Q: What does r²SCAN give for Pd2CuSn2 in C2/m?
A: The volume is 18.4 Å³ per atom.

Task: estimate the rev-vdW-DF2 result for Zn4As2IBr in I-4.
Answer: theoretical band gap 1.00 eV

Task: estimate the GGA-PBEsol result for KVCl6 in F-43m.
Answer: theoretical smallest direct gap 0.716 eV

Task: estimate the r²SCAN result for Sc6CoNi3Zn2 in I4mm (biaxially strained by +1.6% in the (001) plane).
Answer: strain normal to the (001) plane -1.285 %

Q: What does HSE give for CdNbNi2 in P4/mmm?
A: The lowest optical phonon at the zone centre (negative if imaginary) is 108.1 cm⁻¹.

Task: estimate the HSE result for MgAs2O4 in C2/m.
Answer: theoretical band gap 4.19 eV

Q: What does PET-OMAD-S (machine-learned potential) give for laurite (ruthenium disulfide) (pressure: 9 GPa)?
A: The longitudinal speed of sound in a polycrystal is 7.766 km/s, the transverse speed of sound in a polycrystal is 4.461 km/s and the elastic Debye temperature is 614.6 K.

Task: estimate the GGA-PBEsol result for Li2LaAgI6 in P-3m1.
Answer: formation energy -1.19 eV per atom

Task: estimate the SCAN+rVV10 result for InMoO4F in C2/m (-1.5% strain applied along the [001] axis).
Answer: theoretical band gap 4.36 eV

Task: estimate the HSE result for TaFeCoSi in F-43m (remark: without LO-TO splitting).
Answer: highest zone-center phonon frequency 289 cm⁻¹

Task: estimate the HISS result for Ag2In in C2/c.
Answer: theoretical band gap 0.00 eV

Task: estimate the HSE06+D3(BJ) result for Nb2SeS3 in Cm.
Answer: volume 18.8 Å³ per atom

Task: estimate the PET-OMAD-S (machine-learned potential) result for Zr6Ta3Ir2Rh in Cmmm (+0.75% biaxial strain in the (100) plane) (remark: without LO-TO splitting).
Answer: highest zone-center phonon frequency 206 cm⁻¹

Q: What does DFT-LDA give for Sc2SeS in R-3m?
A: The volume is 17.8 Å³ per atom.

Task: estimate the GGA-PBEsol result for MgCdO2 in I-42d.
Answer: longitudinal speed of sound in a polycrystal 5.518 km/s, transverse speed of sound in a polycrystal 2.452 km/s and elastic Debye temperature 342.8 K

Task: estimate the GGA-PBEsol result for V2Cu in Fmmm.
Answer: Poisson's ratio (Hill average) 0.358, longitudinal speed of sound in a polycrystal 5.968 km/s, transverse speed of sound in a polycrystal 2.809 km/s and elastic Debye temperature 407.1 K

Q: What does GGA-PBEsol give for KMgPCl6 in P312 (remark: without LO-TO splitting)?
A: The highest zone-center phonon frequency is 371 cm⁻¹.

Q: What does PET-OMAD-S (machine-learned potential) give for MgBeSi2P4 in I-4?
A: The volume is 18.6 Å³ per atom.

Task: estimate the SOGGA result for Cu2Al2Te3Se in C2.
Answer: hole mass (harmonic mean over directions) 0.243 m_e

Task: estimate the WC result for Heusler FeCo2Ge.
Answer: density of states within about 0.2 eV of the Fermi level 1.132 states/eV per atom, mean Fermi velocity 2.095 10⁵ m/s, spin polarisation near the Fermi level -66.36 % and largest spin moment on one atom 2.814 μB

Q: What does PBEsol+D3(BJ) give for LiMgTeI in R3m?
A: The formation energy is -1.09 eV per atom.

Task: estimate the r²SCAN result for NaBiHf2O6 in Imm2 (-2% strain applied along the [001] axis).
Answer: volume 13.1 Å³ per atom

Q: What does DFT-LDA give for CdZn3O4 in R3m (biaxially strained by -1.6% in the (11-20) plane) (remark: doubtful: the gap is so narrow that the bands may be crossed or inverted)?
A: The theoretical smallest direct gap is 0.111 eV.
Experiment gives CdZn3O4 (alloy, P63mc) a band gap of 2.46 eV (film, near-band-edge luminescence).

Task: estimate the HSE result for YIrP2 in I-4m2.
Answer: density of states within about 0.2 eV of the Fermi level 0.335 states/eV per atom, mean Fermi velocity 6.060 10⁵ m/s, shear modulus (Hill average) 69.99 GPa, Young's modulus (Hill average) 181.5 GPa, elastic constant C11 196.2 GPa and elastic constant C12 108.2 GPa